Q: What does PBEsol give for a (010) slab of AlGaNP [Cm, #8] (film thickness 5.2 Å)?
A: The mean distance to the nearest neighbour is 1.988 Å, the distance between the film's outermost nuclei is 4.332 Å and the shortest distance between two atoms is 1.824 Å.

Task: estimate the PBEsol result for Li2BaGeSe4 [I-42m, #121].
Answer: volume 25 Å³ per atom

Q: What does LDA give for a P-for-C substitution (P_C) in titanium(IV) carbide (TiC) [P6_3/mmc, #194] (substitution level 1/16) (remark: doubtful: it includes the strain energy of another functional's geometry)?
A: The substitution energy is 0.5 eV.

Task: estimate the HSEsol result for Mo4S7Se [P3m1, #156].
Answer: computed widest gap near the Fermi level 1.087 eV and computed gap between filled and empty levels 1.087 eV

Q: What does SevenNet-0+D3(BJ) (machine-learned potential) give for orthorhombic caesium lead bromide?
A: The volume is 38 Å³ per atom.
In experiments on CsPbBr3 (Pnma), the volume is 39.66 Å³/atom (293 K, diffraction).

Q: What does PBE give for a neutral O interstitial in HfZrCN [R3m] (28-atom cell, from the pure elements)?
A: The formation energy is -0.2 eV.

Q: What does PBEsol+D3(BJ) give for a (110) slab of cubic zinc monoselenide (film thickness 8.0 Å)?
A: The ionization energy is 5.9 eV.
When it is measured, the ionisation energy is 6.82 eV ((110) face, photothreshold).

Q: What does LDA give for a (10-10) slab of mercury(II) sulfide (HgS) [P6_3mc, #186] (film thickness 3.6 Å)?
A: The computed band gap is 0.8 eV.
Experimentally, bulk HgS (red, P3121) has a band gap of 2.07 eV.

Task: estimate the HSE06@PBE result for a (100) slab of Cd2SSe [Pmn2_1, #31] (film thickness 8.4 Å).
Answer: computed smallest direct gap 2.317 eV

Q: What does vdW-DF-C09 give for TiWO5 [Pmn21] (remark: doubtful: it includes the strain energy of another functional's geometry)?
A: The formation energy is -2.7 eV per atom.

Task: estimate the r2SCAN result for a (010) slab of Ge2BiSbTe5 [Cm, #8] (film thickness 12.1 Å).
Answer: mean distance to the nearest neighbour 2.789 Å, distance between the film's outermost nuclei 9.743 Å and shortest distance between two atoms 2.717 Å

Task: estimate the LDA result for a (110) slab of tetrataenite (FeNi) (film thickness 8.7 Å).
Answer: surface energy 3.4 J/m²